Formula; Space group; System; experiment; Method; Result
Ga7Sb5As2; R3m, rhombohedral; P = 1 GPa; -; DFT-r2SCAN; "lattice parameter a 4.227 Å; lattice constant c 72.32 Å; crystallographic density Dx 5.551 g cm⁻³; average nearest-neighbor distance 2.558 Å; smallest first-neighbour distance of arsenic 2.442 Å; longest As bond length in the first coordination shell 2.545 Å"
alpha-Ga4GeO8; C2/m, monoclinic; -; a = 12.169, b = 3.005, c = 9.414 Å (diffraction, on the paper's own axes); DFT-r2SCAN; "lattice parameter a 12.22 Å; cell length b 3.003 Å; lattice constant c 9.400 Å; crystallographic density Dx 5.646 g cm⁻³; average nearest-neighbor distance 1.850 Å; cell angle beta (conventional cell) 125.1 °"
Cu5Au3; Cmmm, orthorhombic; P = 9 GPa; -; DFT-r2SCAN; "lattice parameter a 7.341 Å; cell length b 7.600 Å; lattice constant c 3.774 Å; crystallographic density Dx 14.33 g cm⁻³; average nearest-neighbor distance 2.595 Å; smallest first-neighbour distance of gold 2.566 Å"
hexagonal magnesium boronitride; -; -; a = 3.545, c = 16.035 Å (diffraction), density = 2.39 g/cm³ (hexagonal, Mg3BN3(I), low-pressure phase); DFT-r2SCAN; "lattice parameter a 3.535 Å; lattice constant c 16.00 Å; crystallographic density Dx 2.411 g cm⁻³; average nearest-neighbor distance 1.739 Å; smallest first-neighbour distance of nitrogen 1.339 Å; longest N bond length in the first coordination shell 2.041 Å"
calcium magnesium nitride; P-3m1, trigonal; -; a = 3.54, c = 6.091 Å; DFT-r2SCAN; "lattice parameter a 3.530 Å; lattice constant c 6.059 Å; crystallographic density Dx 2.963 g cm⁻³; average nearest-neighbor distance 2.212 Å; mean interatomic distance between calcium and its 6 nearest neighbouring atoms 2.606 Å"
Ca3SeC3; P-6m2, hexagonal; +1% (0001) biaxial strain; -; DFT-HSE06; "lattice parameter a 4.125 Å; lattice constant c 9.219 Å; crystallographic density Dx 2.875 g cm⁻³; average nearest-neighbor distance 2.137 Å; smallest first-neighbour distance of carbon 1.326 Å; longest C bond length in the first coordination shell 1.326 Å"
GaMg3; Pm-3m, cubic; -; -; DFT-r2SCAN; "lattice parameter a 4.305 Å; crystallographic density Dx 2.968 g cm⁻³; average nearest-neighbor distance 3.044 Å"
MoWTi2S2Se6; Pmm2, orthorhombic; +2% (010) biaxial strain; -; r2SCAN+D3(BJ); "lattice parameter a 3.389 Å; cell length b 12.49 Å; lattice constant c 5.971 Å; crystallographic density Dx 6.002 g cm⁻³; average nearest-neighbor distance 2.502 Å; smallest first-neighbour distance of tungsten 2.536 Å"
GaNaGeS4; I-4, tetragonal; -; -; DFT-r2SCAN; "lattice parameter a 6.213 Å; lattice constant c 8.787 Å; crystallographic density Dx 2.875 g cm⁻³; average nearest-neighbor distance 2.310 Å; mean interatomic distance between sulfur and its 2 nearest neighbouring atoms 2.253 Å"
Sn2HfGeO8; Cmmm, orthorhombic; -; -; DFT-r2SCAN; "lattice parameter a 6.621 Å; cell length b 6.647 Å; lattice constant c 6.268 Å; crystallographic density Dx 7.423 g cm⁻³; average nearest-neighbor distance 1.976 Å"
AlBN2; R3m, rhombohedral; P = 10 GPa; -; DFT-r2SCAN; "lattice parameter a 2.811 Å; lattice constant c 27.63 Å; crystallographic density Dx 3.468 g cm⁻³; average nearest-neighbor distance 1.637 Å; smallest first-neighbour distance of nitrogen 1.508 Å; longest N bond length in the first coordination shell 1.853 Å"
Cu3SbS4; P-43m, cubic; -; Cu3SbS4 (famatinite, I-42m): density = 4.57 g/cm³; DFT-r2SCAN; "lattice parameter a 5.373 Å; crystallographic density Dx 4.717 g cm⁻³; average nearest-neighbor distance 2.308 Å"